compound; space group; case; theory; remark; result; experiment
LuFrS2; P63/mmc, hexagonal; Gd at the Lu position, substituted fraction x = 1/8; hybrid DFT (HSE06); -; "computed widest gap near the Fermi level 2.826 eV; computed gap between filled and empty levels 2.826 eV; net spin moment of the cell 7 μB; largest spin moment on one atom 7.010 μB"; -
RbZnI3; C2/m; -; hybrid DFT (HSE06); -; "computed widest gap near the Fermi level 4.136 eV; computed gap between filled and empty levels 4.136 eV"; -
wurtzite-stannite HgCu2SiS4; -; Nb at the Si position, substituted fraction x = 1/4; evGW0@r2SCAN; -; computed widest gap near the Fermi level 0.603 eV; -
MnBa2O3; C2/c, monoclinic; S at the O position (site 2 of 4), substituted fraction x = 1/12; hybrid DFT (HSE06); not the ground state; "computed widest gap near the Fermi level 2.744 eV; computed gap between filled and empty levels 2.744 eV; net spin moment of the cell 20 μB; largest spin moment on one atom 4.181 μB"; -
Cd6SSeTe4; P3m1, trigonal; neutral Te monovacancy (site 1 of 4), 36 atoms/cell; HSE12; -; "computed widest gap near the Fermi level 1.367 eV; computed gap between filled and empty levels 1.367 eV"; -
Cd3Zn2Se4Te; Imm2; neutral Cd vacancy (next to 2 Se and 2 Te), 30-atom cell; r2SCANh; -; "computed widest gap near the Fermi level 1.437 eV; computed gap between filled and empty levels 1.437 eV"; -
NiMgO3; R-3, rhombohedral; neutral Ni monovacancy, 40 atoms/cell; hybrid DFT (HSE06); doubtful: the cell's symmetry or starting geometry may have kept it from a lower structure; "computed widest gap near the Fermi level 0.648 eV; computed gap between filled and empty levels 0.322 eV"; -
GeS2; P42/nmc, tetragonal; C at the S position, substituted fraction x = 1/16; HSE06+D3(BJ); -; "computed widest gap near the Fermi level 1.590 eV; computed gap between filled and empty levels 1.590 eV; net spin moment of the cell 2 μB; largest spin moment on one atom 0.858 μB"; undoped GeS2 (amorphous): optical gap = 3.2 eV (298 K, approximate)
GeBi4S7; Cm, monoclinic; -; TASK; -; "computed widest gap near the Fermi level 1.486 eV; computed gap between filled and empty levels 1.486 eV"; -
GaZnScO4; R3m, rhombohedral; F at the O position (next to 3 Sc and 1 Zn), substituted fraction x = 1/16; DFT (r2SCAN); -; "computed widest gap near the Fermi level 2.588 eV; computed gap between filled and empty levels 0.000 eV"; -
Ga2Zn3Se6; R3, rhombohedral; -; hybrid DFT (HSE06); -; "computed widest gap near the Fermi level 2.245 eV; computed gap between filled and empty levels 2.245 eV"; -
Cd2KCsP2; P-3m1, trigonal; neutral Cs-on-K antisite, 24 atoms/cell; hybrid DFT (HSE06); -; "computed widest gap near the Fermi level 1.090 eV; computed gap between filled and empty levels 1.090 eV"; -
Cu2CdSnS4; Pmn21; P substituting for S (site 2 of 3), 6.25% P; hybrid DFT (HSE06); -; "computed widest gap near the Fermi level 1.020 eV; computed gap between filled and empty levels 0.000 eV"; undoped Cu2CdSnS4 (stannite, I-42m): band gap = 1.29 eV (direct)
elpasolite TbNaCs2Cl6; -; -; hybrid DFT (HSE06); doubtful; computed widest gap near the Fermi level 6.352 eV; TbNaCs2Cl6 (Fm-3m): optical gap = 5.08 eV (nanostructure, UV-vis absorption)
Zn6CdS7; R3m, rhombohedral; P at the S position (site 4 of 7), substituted fraction x = 1/21; hybrid DFT (HSE06); -; "computed widest gap near the Fermi level 2.618 eV; computed gap between filled and empty levels 0.000 eV"; -
4H-SnS2; P63mc; Hf substituting for Sn, 12.5% Hf; optB88-vdW; -; "computed widest gap near the Fermi level 0.295 eV; computed gap between filled and empty levels 0.295 eV"; undoped SnS2 (4-layer polytype, P63mc): band gap = 2.22 eV (optical absorption)
AgCa2LiCl6; R3, rhombohedral; neutral Ca monovacancy (site 2 of 2), 30 atoms/cell; hybrid DFT (HSE06); -; "computed widest gap near the Fermi level 3.684 eV; computed gap between filled and empty levels 0.530 eV; largest spin moment on one atom 0.391 μB"; -
ZrCuSiAs-type ZnLaAsO; P4/nmm, tetragonal; Sb at the As position, with 12.5% antimony; DD-r2SCANH; -; "computed widest gap near the Fermi level 1.406 eV; computed gap between filled and empty levels 1.406 eV"; undoped ZnLaAsO (tetragonal ZrCuSiAs-type, P4/nmm): band gap = 1.5 eV (quoted from earlier work)
In8PAs7; Cm, monoclinic; Sb at the As position (site 4 of 7), substituted fraction x = 1/21; hybrid DFT (HSE06); -; "computed widest gap near the Fermi level 0.363 eV; computed gap between filled and empty levels 0.363 eV"; -
AgScTe2; R3m, rhombohedral; neutral Te monovacancy (4-fold site), 28 atoms/cell; evGW@r2SCAN; -; "computed widest gap near the Fermi level 1.703 eV; computed gap between filled and empty levels 1.703 eV"; -
orthorhombic LaYO3; Pnma; Ba substituting for Y, 25% Ba; PBEsol0; -; "computed widest gap near the Fermi level 3.121 eV; computed gap between filled and empty levels 3.011 eV; net spin moment of the cell 1 μB; largest spin moment on one atom 0.477 μB"; -
SnZnCu2S4; I-42m, tetragonal; P at the Sn position, substituted fraction x = 1/4; hybrid DFT (HSE06); -; "computed widest gap near the Fermi level 0.636 eV; computed gap between filled and empty levels 0.000 eV"; -
AlTlI4; P21/c, monoclinic; -; DD-r2SCANH; -; "computed widest gap near the Fermi level 5.364 eV; computed gap between filled and empty levels 5.364 eV"; -
Al2Ga4PAs5; R3, rhombohedral; Se at the As position (site 2 of 3), substituted fraction x = 1/20; r2SCAN+D4; -; "computed widest gap near the Fermi level 1.222 eV; computed gap between filled and empty levels 0.000 eV"; -
ZnHg3CdTe5; C2, monoclinic; Al at the Hg position (site 2 of 3), substituted fraction x = 1/9; hybrid DFT (HSE06); -; "computed widest gap near the Fermi level 0.589 eV; computed gap between filled and empty levels 0.000 eV"; -
Ni2GeO4; Fd-3m; Mn substituting for Ge, 1 in 8; hybrid DFT (HSE06); doubtful; "computed widest gap near the Fermi level 2.223 eV; computed gap between filled and empty levels 1.524 eV; net spin moment of the cell 29 μB; largest spin moment on one atom 2.932 μB"; -
Fe2ZrBa3O9; P-3m1, trigonal; -; HISS; -; "computed widest gap near the Fermi level 0.639 eV; computed gap between filled and empty levels 0.000 eV; largest spin moment on one atom 3.844 μB"; -
orthorhombic MgGeN2; Pna21, orthorhombic; Si at the Ge position, substituted fraction x = 1/8; DFT (LDA); -; "computed widest gap near the Fermi level 3.074 eV; computed gap between filled and empty levels 3.074 eV"; MgGeN2 (Pna21): band gap = 4.28 eV (film, optical transmittance)
Ga4PAs3; Cm, monoclinic; -; hybrid DFT (HSE06); -; "computed widest gap near the Fermi level 1.686 eV; computed gap between filled and empty levels 1.686 eV"; Ga4PAs3 (alloy, F-43m): band gap = 1.72 eV (film, photoluminescence)
Ba2GeP2; P21/c, monoclinic; B at the Ge position, substituted fraction x = 1/8; hybrid DFT (HSE06); doubtful; computed widest gap near the Fermi level 0.464 eV; -
karrooite (Ti2MgO5); Cmcm, orthorhombic; Pt at the Mg position, substituted fraction x = 1/6; optB88-vdW+U; -; "computed widest gap near the Fermi level 1.497 eV; computed gap between filled and empty levels 1.497 eV"; undoped Ti2MgO5 (Cmcm): band gap = 3.6 eV (298 K)
TiSnS4; P3m1; neutral S-on-Sn antisite (site 2 of 2), 36-atom cell; HSE06+D3(BJ); -; "computed widest gap near the Fermi level 1.196 eV; computed gap between filled and empty levels 1.196 eV"; -